Simulation summary

With DFT-r2SCAN, we obtain for CoPdNi2Si8 (cobalt palladium nickel silicide) (Cm) (biaxial ε∥ = +0.8%, (001) plane) a longest Pd–X distance (X = first-shell neighbor) of 2.495 angstrom and an ε⊥ (normal to the (001) plane) of -0.873 %.
With DFT-r2SCAN, we obtain for NiAl2 (Immm) a lowest zone-center optical phonon frequency (negative if imaginary) of 209.9 cm^-1.
When WMoSe4 (alloy, P63/mmc) is measured, the smallest direct gap is 1.6 eV (80 K, reflectance). Calculations on WMoSe4 (tungsten molybdenum selenide) (P-6m2) with DFT-r2SCAN yield a theoretical direct gap Eg,dir of 1.427 eV.
With DFT-PBEsol, we obtain for HfZrO4 (hafnium zirconium oxide) (P-4m2) ((110)-plane biaxial strain: +1.6%, cell clamped out of plane) an average nearest-neighbor distance of 2.069 angstrom, a minimum distance from Hf to its nearest neighbors of 2.063 angstrom and a longest Hf–X distance (X = first-shell neighbor) of 2.063 angstrom.
Calculations on TiGe (titanium germanide) (P-3m1) with DFT-PBEsol yield a theoretical band-gap energy of 0.00 eV.
Calculations on CaSeO4 (Cmcm) (same cell size and shape as CaSO4) with mBJ yield a theoretical band-gap energy of 6.48 eV.
Calculations on hexagonal ReB2 (+1% strain applied along the [1-100] axis) with PET-OMat-S (machine-learned potential) (remark: without LO-TO splitting) yield a highest phonon wavenumber at q = 0 (without LO–TO splitting) of 769 cm^-1.
With DFT-r2SCAN, we obtain for In6P3As2Sb (P1) a formation enthalpy of -0.33 eV/atom.